A neutral vacancy on the fluorine sublattice (site 4 of 4) in GaF3 (space group Cmcm) (24-atom supercell) was studied in DD-r²SCANH, where its calculated largest gap near EF equals 6.100 eV, its calculated energy gap between occupied and unoccupied states equals 4.397 eV, its net μ_spin per cell equals 1 μ_B and its maximum site-projected spin moment equals 0.389 μ_B. As measured, undoped GaF3 (R-3c) has a band gap of 9.8 eV.
Within RS-DDH, a neutral oxygen interstitial defect in ordered GaP0.75As0.25 (space group Cc) (32-atom supercell) is found to have a calculated largest gap near EF of 1.781 eV and a calculated energy gap between occupied and unoccupied states of 1.781 eV. Experimentally, GaP0.75As0.25 (alloy, F-43m) has a band gap of 2.12 eV (300 K, indirect, single-crystal epitaxial film, optical measurement).
Within optB88-vdW, a neutral H interstitial in α-NbO2 (space group I41/a) (48-atom cell) is found to have a calculated largest gap near EF of 0.310 eV and a calculated energy gap between occupied and unoccupied states of 0.000 eV. Experiment gives undoped NbO2 (I41/a) a band gap of 0.88 eV.
Within hybrid DFT (HSE06), niobium replacing silicon in chalcopyrite MgSiP2 (space group I-42d) (site fraction 1/10) (remark: doubtful) is found to have a calculated largest gap near EF of 1.390 eV. When undoped MgSiP2 (chalcopyrite, I-42d) is measured, the band gap is 2.34 eV (UV-vis-NIR transmittance).
A neutral vacancy on the potassium sublattice in TlKTeSe4 (space group Cm) (28-atom supercell) was studied in hybrid DFT (HSE06), where its calculated largest gap near EF equals 1.245 eV and its calculated energy gap between occupied and unoccupied states equals 0.000 eV.
Selenium replacing chlorine (site 1 of 2) in NbCs2OCl5 (space group I4mm) (site fraction 1/20) was studied in M05, where its calculated largest gap near EF equals 2.544 eV, its calculated energy gap between occupied and unoccupied states equals 2.544 eV, its net μ_spin per cell equals 1 μ_B and its maximum site-projected spin moment equals 0.533 μ_B.
Within r²SCAN+rVV10, a neutral vacancy on the phosphorus sublattice in Ba4PBiO (space group I4mm) (35-atom supercell) is found to have a calculated largest gap near EF of 0.447 eV and a calculated energy gap between occupied and unoccupied states of 0.000 eV.
Within hybrid DFT (HSE06), a sheet of ZrTiI4 (remark: doubtful: the cells may be in different spin or electronic states, so their differences needn't come from the stated change) is found to have a calculated largest gap near EF of 0.589 eV.